Calculations on Li3 Pb1 in Fm-3m, cubic with PET-MAD-S 1.6 (machine-learned potential) yield a mean atomic volume of 18.4 Å³/atom. In experiments on Li3 Pb1 (Fm-3m), the volume is 18.69 Å³/atom (diffraction).

Calculations on CoPd3Ni2 in Amm2 (+3% biaxial strain in the (001) plane) with GGA-PBE yield a mean atomic volume of 13.8 Å³/atom.

Calculations on Ga3 In5 N8 in Cmm2, orthorhombic with PET-MAD-S 1.6 (machine-learned potential) yield a mean atomic volume of 13.9 Å³/atom.

With vdW-DF, we obtain for willemite-II silicon nitride a mean atomic volume of 10.0 Å³/atom. In experiments on Si3N4 (P63/m), the volume is 10.40 Å³/atom (295 K, diffraction).

With PBE+D3(BJ), we obtain for 3R-TaS2 in R3m a mean atomic volume of 18.7 Å³/atom. In the lab, TaS2 (Fmm2) shows a volume of 35.06 Å³/atom (diffraction).

With GGA-PBE, we obtain for Co3O4 in Fd-3m (-4.5% biaxial strain in the (001) plane) a mean atomic volume of 9.1 Å³/atom. Experimentally, unstrained Co3O4 (Fd-3m) has a volume of 9.43 Å³/atom (301 K, diffraction).

With GGA-PBEsol, we obtain for PtNiGe in I-4m2 a mean atomic volume of 14.9 Å³/atom.

Calculations on Al1 Cu1 in Pm-3m, cubic with GGA-PBE yield a mean atomic volume of 13.5 Å³/atom. Measurements on Al1 Cu1 (C2/m) find a volume of 14.03 Å³/atom (diffraction).

Calculations on LaLuAl2O6 in P-3m1 with revTPSS yield a mean atomic volume of 12.2 Å³/atom.

Calculations on Co1 Pd1 Si4 in R-3m, rhombohedral with MACE-MPA-0 (machine-learned potential) yield a mean atomic volume of 14.5 Å³/atom.

With PET-OMat-S (machine-learned potential), we obtain for Cd3 Hg1 Se1 Te4 Zn1 in C222, orthorhombic a mean atomic volume of 33.7 Å³/atom.

With PET-MAD-S 1.6 (machine-learned potential), we obtain for Se4 Si1 Sn1 in C2, monoclinic (-3% (010) biaxial strain) a mean atomic volume of 30.0 Å³/atom.

Calculations on N8 Si5 Zr1 in Pm, monoclinic (-0.8% (100) biaxial strain) with GGA-PBE yield a mean atomic volume of 11.6 Å³/atom.

With Stillinger-Weber (force field), we obtain for Hg7SeSTe5 in Cm a mean atomic volume of 31.5 Å³/atom.

Calculations on cinnabar mercury telluride in P3121, trigonal with MACE-MPA-0 (machine-learned potential) yield a mean atomic volume of 33.4 Å³/atom. Measurements on HgTe (F-43m) find a volume of 33.85 Å³/atom (diffraction).

With non-SCC DFTB (tight binding), we obtain for silica in P1, triclinic (-3.6% (001) biaxial strain) a mean atomic volume of 15.3 Å³/atom. Experimentally, unstrained SiO2 (P1) has a volume of 14.74 Å³/atom (diffraction).